DFT results

- monoclinic hafnia (P21/c, No. 14), Sn-for-Hf substitution (SnHf), total spin moment of 0 μB in the 0 charge state and 1 μB in the -1 charge state: DD-r2SCAN + one-dimensional multiphonon theory with HSE06 coupling (remark: one charge is never the lowest (negative U); from an extrapolated curve; near or past the s-wave limit, so it only shows fast capture; such values missed their lab check badly, and real capture can be far faster) σ_n(T = 300 K) for direct multiphonon capture of an electron at a defect of charge 0 7.9e-14 cm²
- platinum (Fm-3m, No. 225), freestanding 1.81 nm (111) film, number of atomic layers N = 8: RPBE on rescaled PBEsol geometries (remark: this method missed its lab check on elements' work functions) workfunction ϕ 5.61 eV
- MFM capacitor at V = 0 (film: Pca21 Hf0.5Zr0.5O2 (001), both electrodes: Au (111)), ferroelectric: ordered alloy, 8 cation layers, single domain, electrodes: FCC Au strained to the ferroelectric, interfaces: abrupt, polarization reference: cubic fluorite: r2SCAN+rVV10 (remark: not checked against measurements) mean out-of-plane polar cation–anion displacement δ_z in the bulk crystal 0.29 angstrom
- rutile tin dioxide: PBEsol (partly with r2SCAN force constants) + Boltzmann transport (3- and 4-phonon and isotope scattering) (remark: not checked against measurements) κ_L (⊥ c, 300 K) 33.1 W/(m·K), lattice contribution to the thermal conductivity in the c direction at 300 K 49.0 W/(m·K); vs experimental value: thermal conductivity 98 W/(m K) (along c, 300 K)
- Si(CH3)3(OH)* → Si(CH3)3* + OH* on Mo(110): r2SCAN+rVV10//rev-vdW-DF2 (remark: the same calculation in rev-vdW-DF2 missed its lab check) activation barrier relative to the adsorbed reactant 0.46 eV, E_TS relative to the gas-phase reactant -0.70 eV
- Ni3CdN (Pm-3m, No. 221), cell and coordinates from the r²SCAN meta-GGA: HSE06 + Boltzmann transport with a constant mean free path (remark: not checked against measurements) transverse ordinary magnetoresistance Δρ/ρ_0 (three-axis mean, B × mean free path = 100 T·nm) 1.2 %, transverse ordinary magnetoresistance Δρ/ρ_0 (three-axis mean, B × mean free path = 1000 T·nm) 23 %, orbital Δρ/ρ (B ∥ I, three-axis average, Bℓ = 100 T nm) 0.63 %, orbital Δρ/ρ (B ∥ I, three-axis average, Bℓ = 1000 T nm) 7.9 %
- pristine NiO(100) surface, reaction Ni* + TaCl5(g) → [1 Ta in Ni's place, with 3 Cl adsorbed]* + NiCl2(g) at a top Ni atom (originally bonded to 5 O), 1.38 nm² slab cell: RPBE//r2SCAN+rVV10 (remark: not checked against measurements) conversion-step reaction energy (negative = exothermic) -1.68 eV
- Si(001)-(2×1)-H surface with the in-plane lattice strained −1.5% from its unstrained value, reaction H* + H* → H2(g) (recombinative desorption; both atoms leave one Si atom) with both atoms from the first of two neighbouring top atoms that aren't dimerised (SiH-H and SiH-H), in-plane supercell area 2.29 nm²: r2SCAN+rVV10 zero-point vibrational energy correction to the barrier height -0.11 eV, change in the reaction energy on including ZPE, with the products fully separated -0.16 eV
- nickel disilicide (Fm-3m, No. 225), freestanding 0.62 nm (111) film, 6-atomic-layer slab, Si-terminated on both sides, unrelaxed spacing of 0.78 Å to the subsurface Ni layer, ordered H adlayer of 8 atoms/nm² on the top surface: r2SCAN meta-GGA (remark: this method missed its lab check on elements' work functions; magnetic here, unlike the bulk, perhaps spuriously) work function Φ averaged over both faces 4.98 eV
- amorphous In-Ga oxide (In:Ga = 1:5), Ga atom (bonded to 5 O; 3.69 Å from the defect) at an O vacancy holding one H (charge +1; as H on metal; the missing O was bonded to 1 In and 3 Ga; nearest metals Ga at 2.0 Å, In at 2.3 Å, Ga at 2.4 Å, Ga at 2.9 Å and In at 3.6 Å): HSE06 on r2SCAN geometries (remark: such values missed their lab check; a learned potential made the glass) ⁷¹Ga quadrupole coupling C_Q (eQV_zz/h) -20.4 MHz
- gas-phase reaction Si2H6 + H2O → SiH2(SiH3)(OH) + H2: PBE0-D3(BJ) transition-state imaginary wavenumber (magnitude) 1184 cm-1, O-H distance of the breaking bond at the TS 1.114 angstrom, Si-H distance of the breaking bond at the TS 1.779 angstrom, TS H-H distance (new bond) 1.162 angstrom, internuclear distance of the partially formed Si-O bond in the activated complex 1.872 angstrom
- BC* dissociation into B* and C* on the Al-terminated RuAl(100) surface: r2SCAN+rVV10//rev-vdW-DF2 (remark: the same calculation in rev-vdW-DF2 missed its lab check) activation barrier relative to the adsorbed reactant 2.28 eV